Co21B6Sb2 (Fm-3m): calculated and measured properties

Volume: calculated: PBE 10.11 Å³/atom; r2SCAN 9.98 Å³/atom | lab: 10.25 Å³/atom (diffraction)
Lattice constant a: calculated: PBE 10.54 Å | lab: 10.594 Å (Cr23C6 type (tau))